formula & symmetry & case & method & remark & average volume per atom [A^3/atom] & expt. \\
\hline
antifluorite Rb2S & Fm-3m & at 1 GPa & DFT-r2SCAN & - & 37.0 & Rb2S (Fm-3m) at ambient pressure: volume = 37.31 Å³/atom (diffraction) \\
SiO2 & P6222 & -3% biaxial strain in the (0001) plane & PET-OMat-S (machine-learned potential) & - & 13.6 & unstrained SiO2 (P6222): volume = 13.23 Å³/atom (diffraction) \\
rock-salt GeC & Fm-3m & -3% biaxial strain in the (001) plane & DFT-r2SCAN & - & 10.0 & - \\
SrCaO2 & R-3m & at 6 GPa & CHGNet 0.3.0 (machine-learned potential) & - & 15.0 & - \\
rock-salt GeSe & Fm-3m & - & DFT (LDA) & - & 21.9 & GeSe (Pnma): volume = 22.91 Å³/atom (diffraction) \\
rhombohedral PbSi$_5$N$_8$ & No. 166 & - & DFT-PBEsol & - & 9.4 & - \\
CoRuNi2Ge4 & Pm & - & SevenNet-0 (machine-learned potential) & doubtful: it relaxed to a cell whose proportions differ from the given one's by over 8% & 13.9 & - \\
rhombohedral LiAuF$_6$ & No. 148 & (0001) in-plane biaxial strain of -0.8% & SevenNet-0 (machine-learned potential) & - & 13.3 & - \\